According to rVV10, C₁₀H₉N₃ (P1̄) (at 0.5 GPa) has an average volume per atom of 9 Å³ per atom. Experimentally, C10H9N3 (P-1) at ambient pressure has a volume of 10.40 Å³/atom (200 K, diffraction).
According to r²SCAN, TaSn₂ (Fddd) has an average volume per atom of 22 Å³ per atom. Experimentally, TaSn2 (Fddd) has a volume of 22.04 Å³/atom (diffraction).
At the PET-OMat-S (machine-learned potential) level, MnIrCoSn (F4̄3m) shows an average volume per atom of 15 Å³ per atom.
At the GGA-PBEsol level, LaInHgSe₃ (Cmcm) shows an average volume per atom of 28 Å³ per atom.